DFT results

wurtzite CuCl (P63mc), -0.5% biaxial strain in the (0001) plane; DFT (PBE); lowest Γ-point phonon frequency excluding acoustic modes (imaginary reported as negative) 35.31 cm^-1
LiZnPSe4 (I-4), on the lattice of LiZnPS4; DFT (PBEsol); calculated E_gap 1.2 eV
LuCo₃B₂ (P6/mmm, No. 191); DFT (PBEsol); average DOS within approximately ±0.2 eV of the Fermi level 0.514 states/eV per atom
CsGaF4 (I-4m2); r2SCAN meta-GGA; hole effective mass m_h* harmonically averaged over directions 5.620 m0; G_VRH 8.56 GPa; Young's modulus (Voigt–Reuss–Hill average) 22.28 GPa; C11 35.74 GPa; C12 8.52 GPa
Ca₂N (R3̄m, No. 166); PBE+D3(BJ); volume per atom 23 A^3/atom; vs expt.: volume = 24.02 Å³/atom (298 K, diffraction)
zinc-blende GaP (F4̄3m, No. 216); GFN1-xTB (tight binding); volume per atom 23 A^3/atom; vs expt.: volume = 20.24 Å³/atom (diffraction)
Ru₂O₃ (R3̄c, No. 167); PET-OMat-S (machine-learned potential); C44 128.8 GPa; polycrystalline Poisson's ratio ν (Hill average) 0.385; longitudinal sound speed in the polycrystalline material 6.121 km s⁻¹; isotropic aggregate V_S 2.644 km s⁻¹; Θ_D (elastic) 403.5 K
B₄As₃Sb (Cm, No. 8); DFT-LDA; calculated E_gap 0.8 eV
Li₄SrTe₂Br₂ (P4/mmm, No. 123); DFT (PBE); C13 12.20 GPa; C33 39.35 GPa; C44 2.37 GPa
ScSbSeTe₂ (Cm, No. 8); PBE+D3(BJ); ΔE_f -0.7 eV per atom
rock-salt TiN; MEAM (force field) (remark: without LO-TO splitting); highest phonon wavenumber at q = 0 (without LO–TO splitting) 545 cm^-1
AuMnVF₆ (P4₂nm, No. 102); PBE+U; cell length a 5.109 Å; c-axis lattice parameter 10.16 Å